{"compound": "LaCrSi2", "space_group": "Cmcm", "system": "(150) surface", "method": "r2SCAN", "surface energy per unit area [J/m^2]": 1.14}
{"compound": "Ni₃CoAs₈", "space_group": "#148", "method": "r2SCAN", "calculated Eg [eV]": 0.00}
{"compound": "VP₂O₇", "space_group": "#43", "method": "r2SCAN", "atomic volume [Å³ per atom]": 12.8, "experiment": "VP2O7 (P21): volume = 12.38 Å³/atom (diffraction)"}
{"compound": "IrSr₃O₆", "space_group": "#14", "method": "r²SCAN+rVV10", "mean specific surface energy of the Wulff polyhedron [J/m^2]": 1.29, "percentage of total facet area from the dominant form in the equilibrium morphology [%]": 22, "elongation of the Wulff polyhedron": 1.03, "particle sphericity from the Wulff construction": 0.94, "ΔEf (5 nm particle) [eV per atom]": -2.196}
{"compound": "Tc₈CrW₃Si₄", "space_group": "#221", "method": "r2SCAN", "calculated Eg [eV]": 0.00}
{"compound": "Mo₆Mg₃Rb₂O₁₆", "space_group": "#164", "method": "r2SCAN", "theoretical density [g cm⁻³]": 5.24, "formation energy with respect to competing phases [meV per atom]": 74, "cohesive energy per atom [eV per atom]": 5.45}
{"compound": "BeGaB3O7", "space_group": "P21/m", "method": "HSE06", "calculated Eg [eV]": 6.80}
{"compound": "Th₂NaN₃", "space_group": "#194", "method": "HSE06", "calculated Eg [eV]": 2.53}
{"compound": "RbLaSi2Te2O12", "space_group": "P-3", "method": "r²SCAN+rVV10", "theoretical density [g cm⁻³]": 4.94, "formation energy with respect to competing phases [meV per atom]": 45, "cohesive energy per atom [eV per atom]": 5.25}
{"compound": "MgO(101̄0)", "space_group": "#194", "method": "r2SCAN", "ionization potential (IP) [eV]": 2.91, "experiment": "MgO (Fm-3m): ionisation energy = 6.7 eV (MIES)"}
{"compound": "BiBa₂KI₂", "space_group": "#166", "method": "r²SCAN+rVV10", "magnetic moment per atom [μB per atom]": 0.00}
{"compound": "CaSO4", "space_group": "P6222", "method": "HSE06", "calculated Eg [eV]": 7.66}
{"compound": "CaIn2P2", "space_group": "P63/mmc", "system": "interstitial H", "method": "r²SCAN, against HSE06's band edges", "formation energy of H_i⁺ at the VBM [eV]": 1.41}
{"compound": "AcKTe₂", "space_group": "#166", "method": "HSE06", "calculated Eg [eV]": 2.51}
{"compound": "CrLiK₂F₆", "space_group": "#225", "method": "r²SCAN+U", "B0 [GPa]": 56}
{"compound": "LiBe2BO4", "space_group": "Pmn21", "method": "an optimally tuned hybrid (PBE-based)", "calculated energy difference ΔEg between the smallest direct and fundamental band gaps using the optimally tuned (OT) hybrid [eV]": 0.09, "tuned fraction of short-range exact exchange [%]": 35.6, "⟨r²⟩ − ⟨r⟩² of the Wannier function used for tuning [Å²]": 0.81}